First-principles data

Compound, Symmetry, Functional, Result, experimental value
GeTeSe, #25, r²SCAN+rVV10, EFG Vzz (Ge) 0.52 ×10²¹ V/m²; (Vxx − Vyy)/Vzz at the Ge site 0.08; Ge quadrupolar coupling constant CQ (absolute value) 2.44 MHz; max. NQR freq. (Ge) 0.407 MHz; EFG Vzz (Te) -53.3 ×10²¹ V/m²; (Vxx − Vyy)/Vzz at the Te site 0.28, -
KBaGdMo3O12, C2, r2SCAN, average Bader charge of K 0.88 e; average Bader charge of Ba 1.70 e; average Bader charge of Gd 2.28 e; average Bader charge of Mo 2.74 e; average Bader charge of O -1.09 e, -
Ga2Zn4Sc, #65, r2SCAN, smallest gallium–gallium separation d_min 2.36 Å; dNN(Zn–Ga) 2.50 Å; dNN(Sc–Ga) 3.01 Å, -
Bi2O2ICl, #99, HSE06, "theoretical smallest direct band-gap energy Eg,dir 2.88 eV; theoretical fundamental gap including spin–orbit effects 1.89 eV; theoretical Eg^dir (with SOC) 2.17 eV", "Bi2O2ICl (alloy, P4/nmm): band gap = 1.86 eV (optical absorption edge)"
C16H14CuI2N2O5, #2, r²SCAN+rVV10, net magnetization 0.026 T, -
Sc2Rh3Pt3, Pmmm, r2SCAN, n(Sc 3d) per atom summed over filled states 1.8; Sc 3d-band center vs. EF (occupied states) -2.78 eV; n(Rh 4d) per atom summed over filled states 8.3; Rh 4d-band center vs. EF (occupied states) -2.44 eV; n(Pt 5d) per atom summed over filled states 8.9; Pt 5d-band center vs. EF (occupied states) -3.60 eV, -
Au2HfMg, #225, r2SCAN, wavelength of the dip in R(λ) 440 nm; reflectivity at the bottom of the spectral dip 30 %, -
MgLiRbBr4, #11, r2SCAN, r2SCAN gap without SOC 4.64 eV, -
Sn2BaF6, #15, r2SCAN, r2SCAN gap without SOC 4.26 eV, -
Fe2GeO5, #63, r²SCAN+U, EFG Vzz (Fe) 4.66 ×10²¹ V/m²; (Vxx − Vyy)/Vzz at the Fe site 0.51; EFG Vzz (Ge) 5.98 ×10²¹ V/m²; (Vxx − Vyy)/Vzz at the Ge site 0.35; Ge quadrupolar coupling constant CQ (absolute value) 28.3 MHz; max. NQR freq. (Ge) 4.67 MHz, -
Sc12Co6Sb, Im-3, r2SCAN, average Bader charge of Co -1.93 e; average Bader charge of Sb -2.18 e, -
Sr2PtAuP2, P-6m2, r2SCAN, density of states at the Fermi level with spin-orbit coupling 0.22 per eV per atom, -